{"formula": "LaRu3SiSb", "sg": "P-6m2, #187", "case": "+0.8% uniaxial deformation along [1-100]", "xc": "GGA-PBEsol", "a [angstrom]": 5.775, "c-axis length [angstrom]": 3.785, "ρ [g/cm³]": 9.039, "⟨dNN⟩ [angstrom]": 2.618, "shortest Si–neighbor distance in the first coordination shell [angstrom]": 2.450, "longest Si bond length in the first coordination shell [angstrom]": 2.460}
{"formula": "Hf2WTiO8", "sg": "Cmm2", "case": "-1.2% uniaxial strain along [001]", "xc": "GGA-PBEsol", "a [angstrom]": 6.698, "b [angstrom]": 6.783, "c-axis length [angstrom]": 6.113, "ρ [g/cm³]": 8.569, "⟨dNN⟩ [angstrom]": 1.995, "shortest Hf–neighbor distance in the first coordination shell [angstrom]": 2.045}
{"formula": "PbNiCl4", "sg": "C2/m, #12", "case": "under biaxial strain of -3% in the (100) plane", "xc": "rev-vdW-DF2", "a [angstrom]": 11.67, "b [angstrom]": 3.624, "c-axis length [angstrom]": 6.829, "ρ [g/cm³]": 4.819, "⟨dNN⟩ [angstrom]": 2.488, "shortest Ni–neighbor distance in the first coordination shell [angstrom]": 2.411}
{"formula": "ordered Hf0.5Zr0.5Cl4", "sg": "P2, #3", "xc": "PBE+D3(BJ)", "a [angstrom]": 6.192, "b [angstrom]": 7.371, "c-axis length [angstrom]": 6.308, "ρ [g/cm³]": 3.370, "⟨dNN⟩ [angstrom]": 2.388, "cell angle beta (conventional cell) [°]": 108.8}
{"formula": "ScGaAl2N4", "sg": "P-42m", "case": "at 15 GPa", "xc": "GGA-PBEsol", "a [angstrom]": 4.399, "c-axis length [angstrom]": 4.465, "ρ [g/cm³]": 4.317, "⟨dNN⟩ [angstrom]": 1.891, "shortest N–neighbor distance in the first coordination shell [angstrom]": 1.866, "longest N bond length in the first coordination shell [angstrom]": 2.008}
{"formula": "cinnabar HgTe", "sg": "P3121, #152", "xc": "r²SCAN", "remark": "doubtful", "a [angstrom]": 4.673}
{"formula": "Zn2SSe", "sg": "P3m1", "case": "+2% biaxial strain in the (0001) plane", "xc": "GGA-PBE", "a [angstrom]": 4.022, "c-axis length [angstrom]": 6.402, "ρ [g/cm³]": 4.477, "⟨dNN⟩ [angstrom]": 2.406, "shortest Zn–neighbor distance in the first coordination shell [angstrom]": 2.363, "longest Zn bond length in the first coordination shell [angstrom]": 2.489}
{"formula": "alpha-GeTe", "sg": "R3m, #160", "xc": "GGA-PBEsol", "a [angstrom]": 4.156, "c-axis length [angstrom]": 10.43, "ρ [g/cm³]": 6.397, "⟨dNN⟩ [angstrom]": 2.831, "measured": "a = 4.165, c = 10.67 Å (rhombohedral distorted rocksalt, 309 K, hexagonal setting, neutron powder diffraction), density = 6.2 g/cm³"}
{"formula": "NbPtSe4", "sg": "P2/m", "xc": "r2SCAN+D3(BJ)", "a [angstrom]": 5.901, "b [angstrom]": 3.641, "c-axis length [angstrom]": 6.265, "ρ [g/cm³]": 7.450, "⟨dNN⟩ [angstrom]": 2.545, "cell angle beta (conventional cell) [°]": 90.53}
{"formula": "MoCo2Si6", "sg": "P-3m1, #164", "case": "P = 5 GPa", "xc": "GGA-PBE", "a [angstrom]": 3.629, "c-axis length [angstrom]": 10.64, "ρ [g/cm³]": 5.232, "⟨dNN⟩ [angstrom]": 2.290}
{"formula": "ordered Ge0.125Si0.875", "sg": "P-43m, #215", "xc": "GGA-PBE", "a [angstrom]": 5.499, "ρ [g/cm³]": 2.688, "⟨dNN⟩ [angstrom]": 2.377}
{"formula": "InGaSeS", "sg": "P3m1, #156", "xc": "PBE+D3(BJ)", "a [angstrom]": 3.810, "c-axis length [angstrom]": 16.11, "ρ [g/cm³]": 4.847, "⟨dNN⟩ [angstrom]": 2.509, "shortest In–neighbor distance in the first coordination shell [angstrom]": 2.517, "longest In bond length in the first coordination shell [angstrom]": 2.623}
{"formula": "Na3PS4", "sg": "P-421c", "case": "at 6 GPa", "xc": "LDA", "a [angstrom]": 6.474, "c-axis length [angstrom]": 6.541, "ρ [g/cm³]": 2.764, "⟨dNN⟩ [angstrom]": 2.273, "shortest Na–neighbor distance in the first coordination shell [angstrom]": 2.642, "longest Na bond length in the first coordination shell [angstrom]": 2.885, "measured": "Na3PS4 (cubic, I-43m) at ambient pressure: density = 2.2 g/cm³ (approximate value); Na3PS4 (tetragonal, P-421c) at ambient pressure: a = 6.952, c = 7.076 Å"}
{"formula": "SrCuSb", "sg": "P63/mmc, #194", "case": "+2% uniaxial deformation along [0001]", "xc": "r²SCAN", "a [angstrom]": 4.500, "c-axis length [angstrom]": 9.075, "ρ [g/cm³]": 5.696, "⟨dNN⟩ [angstrom]": 2.882, "shortest Sb–neighbor distance in the first coordination shell [angstrom]": 2.598, "longest Sb bond length in the first coordination shell [angstrom]": 2.598, "measured": "unstrained SrCuSb (P63/mmc): a = 4.527, c = 8.749 Å (295 K, powder XRD)"}
{"formula": "NaFeMnO4", "sg": "Imma, #74", "case": "+0.75% uniaxial deformation along [001]", "xc": "GGA-PBE", "a [angstrom]": 5.922, "b [angstrom]": 6.090, "c-axis length [angstrom]": 8.845, "ρ [g/cm³]": 4.119, "⟨dNN⟩ [angstrom]": 1.978, "shortest Na–neighbor distance in the first coordination shell [angstrom]": 2.153}
{"formula": "Li2PdH2", "sg": "I4/mmm, #139", "xc": "GGA-PBEsol", "a [angstrom]": 3.055, "c-axis length [angstrom]": 10.23, "ρ [g/cm³]": 4.255, "⟨dNN⟩ [angstrom]": 1.781}
{"formula": "ZnMn2O4", "sg": "Imma", "case": "+0.5% biaxial strain in the (001) plane", "xc": "GGA-PBE", "a [angstrom]": 5.895, "b [angstrom]": 6.003, "c-axis length [angstrom]": 8.658, "ρ [g/cm³]": 5.187, "⟨dNN⟩ [angstrom]": 1.961, "shortest O–neighbor distance in the first coordination shell [angstrom]": 1.916, "measured": "unstrained ZnMn2O4 (hetaerolite, I41/amd): density = 5.23 g/cm³ (calculated from X-ray cell)"}
{"formula": "NiZnSb", "sg": "F-43m, #216", "case": "+1.5% uniaxial deformation along [111]", "xc": "GGA-PBEsol", "a [angstrom]": 5.858, "ρ [g/cm³]": 8.125, "⟨dNN⟩ [angstrom]": 2.531, "shortest Ni–neighbor distance in the first coordination shell [angstrom]": 2.531, "longest Ni bond length in the first coordination shell [angstrom]": 2.555, "⟨ε⊥⟩ [%]": -0.500}
{"formula": "Mg2MnAs2O9", "sg": "I4cm, #108", "xc": "PBE+U", "a [angstrom]": 9.120, "c-axis length [angstrom]": 9.812}
{"formula": "YAl3Ga2N6", "sg": "P3m1, #156", "xc": "GGA-PBEsol", "a [angstrom]": 3.012, "c-axis length [angstrom]": 14.73, "ρ [g/cm³]": 5.644, "⟨dNN⟩ [angstrom]": 2.104, "shortest Y–neighbor distance in the first coordination shell [angstrom]": 2.298, "longest Y bond length in the first coordination shell [angstrom]": 2.299}
{"formula": "GeSb2Te4", "sg": "I-4m2", "case": "at 2 GPa", "xc": "GGA-PBE", "a [angstrom]": 6.023, "c-axis length [angstrom]": 11.86, "ρ [g/cm³]": 6.379, "⟨dNN⟩ [angstrom]": 2.969, "shortest Sb–neighbor distance in the first coordination shell [angstrom]": 3.012, "longest Sb bond length in the first coordination shell [angstrom]": 3.055, "measured": "GeSb2Te4 (stable, layered, R-3m) at ambient pressure: density = 6.467 g/cm³ (calculated from lattice parameters)"}
{"formula": "Pb5S3Se2", "sg": "R-3m", "case": "+4.5% biaxial strain in the (0001) plane", "xc": "GGA-PBEsol", "a [angstrom]": 4.416, "c-axis length [angstrom]": 49.04, "ρ [g/cm³]": 7.759, "⟨dNN⟩ [angstrom]": 3.021, "shortest Se–neighbor distance in the first coordination shell [angstrom]": 3.072, "longest Se bond length in the first coordination shell [angstrom]": 3.075}
{"formula": "EuPdPtAs2", "sg": "P4/nmm", "case": "-3% biaxial strain in the (001) plane", "xc": "GGA-PBE", "a [angstrom]": 4.353, "c-axis length [angstrom]": 10.35, "ρ [g/cm³]": 10.22, "⟨dNN⟩ [angstrom]": 2.669, "shortest Pd–neighbor distance in the first coordination shell [angstrom]": 2.456, "longest Pd bond length in the first coordination shell [angstrom]": 2.550}
{"formula": "Ba2HfPbO6", "sg": "P4/mmm, #123", "xc": "GGA-PBE", "a [angstrom]": 4.271, "c-axis length [angstrom]": 8.524, "ρ [g/cm³]": 8.076, "⟨dNN⟩ [angstrom]": 2.288, "shortest Ba–neighbor distance in the first coordination shell [angstrom]": 3.000, "longest Ba bond length in the first coordination shell [angstrom]": 3.034}